First-principles data

NiB (Cmcm) / PBEsol / N(E) within ~0.4 eV of EF 0.311 states/eV per atom / G_Hill 119.1 GPa / Young's modulus E in the Hill approximation 313.5 GPa / Hill-averaged Poisson ratio 0.316 / longitudinal wave velocity of the polycrystalline aggregate 7.758 km/s / transverse elastic wave velocity in the polycrystal 4.023 km/s
FeCu3Se2S2 (No. 35), superlattice with 1/1 periodicity / HISS / N(E) within ~0.4 eV of EF 0.303 states/eV per atom / degree of spin polarisation around EF 88.49 % / largest atomic spin magnetic moment 3.582 Bohr magnetons
Hf4ZrTiN2 (Cmmm), 2 + 2 superlattice / r²SCAN+SOC / N(E) within ~0.4 eV of EF 0.556 states/eV per atom
InAlCu2V2 (No. 99), superlattice with 1/1 periodicity / optB88-vdW / N(E) within ~0.4 eV of EF 0.589 states/eV per atom
CrVN (No. 157), superlattice with 1/1 periodicity / PET-OMat-S (machine-learned potential) / volume per atom 10.0 Å³/atom
CuIr2Co2Fe3 (No. 123), superlattice with 2/2 periodicity / r2SCAN (remark: doubtful: it includes the strain energy of another functional's geometry) / E_form -0.07 eV/atom
AlFe3SiGe (No. 123), superlattice with 1/1 periodicity / r2SCAN / N(E) within ~0.4 eV of EF 0.594 states/eV per atom
Ni2SnSb (Amm2) / PET-OMat-S (machine-learned potential) / E_form -0.15 eV/atom
Al2YLaO6 (No. 123), superlattice with 1/1 periodicity / HSE06 / E_form -3.44 eV/atom
SnNi3 (No. 59) / PBEsol / volume per atom 12.4 Å³/atom; vs experiment: SnNi3 (Fm-3m): volume 13.37 Å³/atom (diffraction)
AuPtBa2 (No. 160) / PBEsol / E_form -0.59 eV/atom
Sn4AuNi (No. 123) / LDA (VWN) / N(E) within ~0.4 eV of EF 0.467 states/eV per atom
SiS2, sheet / r²SCAN+D3(BJ) / electron affinity 4.96 eV
Hf2Zr2C3S (Cmm2), 2 + 2 superlattice / mBEEF (remark: doubtful: it includes the strain energy of another functional's geometry) / E_form -1.11 eV/atom
Hf2Sc4CuAu (Pmmm), 1 + 1 superlattice / r2SCAN / mass density 7.973 g cm⁻³ / average nearest-neighbor distance ⟨dNN⟩ 2.950 Å / a-axis length 3.203 Å / lattice parameter b 6.406 Å / cell length c 8.092 Å / mean interatomic distance between copper and its 12 nearest neighbouring atoms 2.975 Å
alpha-MnSe (Fm-3m) / AM05 (remark: not the ground state) / E_form -0.12 eV/atom; vs experiment: formation enthalpy -171.5 kJ/mol (α, 298.15 K)